Simulation summary

When orthorhombic Rh$_2$Ni (Pmmn, orthorhombic) is calculated with r²SCAN, the cell parameter a is 2.650 Å, the b is 3.709 Å, the lattice parameter c is 7.848 Å, the theoretical density is 11.39 g/cm³, the mean nearest-neighbour distance is 2.523 Å and the min. internuclear distance is 2.479 Å. When orthorhombic HfV$_3$Bi$_2$ (Cmcm, orthorhombic) is calculated with PET-OMat-S (machine-learned potential), the formation energy is 0.1 eV atom⁻¹. When monoclinic Bi$_6$S$_{11}$I (C2/m, monoclinic) (close pair) is calculated with r2SCAN+D3(BJ), the pair association energy (negative favors association) is -1.599 eV. We ran SevenNet-l3i5 (machine-learned potential) on Bi substituting for Te in BeTe (P42/mnm) (1 in 16) and found that its ΔE$_{sub}$ is 1.9 eV. We ran HSE on a neutral Nb-on-Ca antisite in Ca2CrNbO6 (P21/c) (40-atom cell) (remark: not the ground state) and found that its theoretical width of the largest electronic gap close to E$_F$ is 1.847 eV, its theoretical E$_{LUMO}$ − E$_{HOMO}$ is 1.190 eV, its net spin magnetic moment per cell is 13 μB and its maximum local spin moment is 2.575 μB. We ran r²SCAN on monoclinic MgZn$_3$STe$_3$ (Pm, monoclinic) and found that its harmonic average of the effective mass of holes over crystal directions is 0.295 mₑ. When the (1 1 0) monoclinic La$_2$AuP$_2$O surface (C2/m, monoclinic) (11.9 Å film) is calculated with HSE, the VBM depth below vacuum is 3.0 eV. When an O dopant on a C site in rhombohedral Ni$_3$C (1 in 8) is calculated with HSE, the density of states within about 0.4 eV of the Fermi energy is 0.350 states/eV per atom. We ran HSE on a (100) film of Sc2Zn2Sn (about 10 Å thick (on the ordered crystal's own axes), with Hf for the outermost Sc) and found that its theoretical VBM–CBM gap is 0.0 eV. When Ti4Nb3Pt2 (P-3m1) is calculated with HSE, the density of states within about 0.4 eV of the Fermi energy is 0.489 states/eV per atom. We ran r2SCAN+rVV10+SOC on a Pb dopant on an In site in trigonal MgRh$_3$In$_2$ (P$\bar{3}$m1, trigonal) (1 in 12) and found that its density of states within about 0.4 eV of the Fermi energy is 0.259 states/eV per atom. When the (1 0 1) tetragonal MnGaSi surface (I4/mmm, tetragonal) (8.7 Å film) is calculated with DFT-LDA, the magnetic moment per atom is 0.4 μ_B/atom. We ran HSE on the (1 0 0) orthorhombic BaS$_3$ surface (Aea2, orthorhombic) (3.4 Å film) and found that its theoretical VBM–CBM gap is 2.1 eV. In the lab, BaS3 (P-421m) shows a band gap of 2.51 eV (nanostructure, diffuse reflectance). We ran DFT-LDA on the neutral Ga vacancy (site 3 of 3) in orthorhombic InGa$_2$As$_3$ (Pmm2, orthorhombic) (24-atom cell, from the pure elements) (remark: doubtful: it includes the strain energy of another functional's geometry) and found that its formation energy is 3.2 eV. When monoclinic Ca$_5$MgTe$_5$S (Cm, monoclinic) is calculated with SevenNet-l3i5 (machine-learned potential), the average volume per atom is 30 Å^3/atom. When the (11$\bar{2}$0) hexagonal Sc$_4$ZnC$_2$Bi surface (P$\bar{6}$m2, hexagonal) (6.7 Å film) is calculated with HSE, the density of states within about 0.2 eV of the Fermi energy is 0.203 states/eV per atom.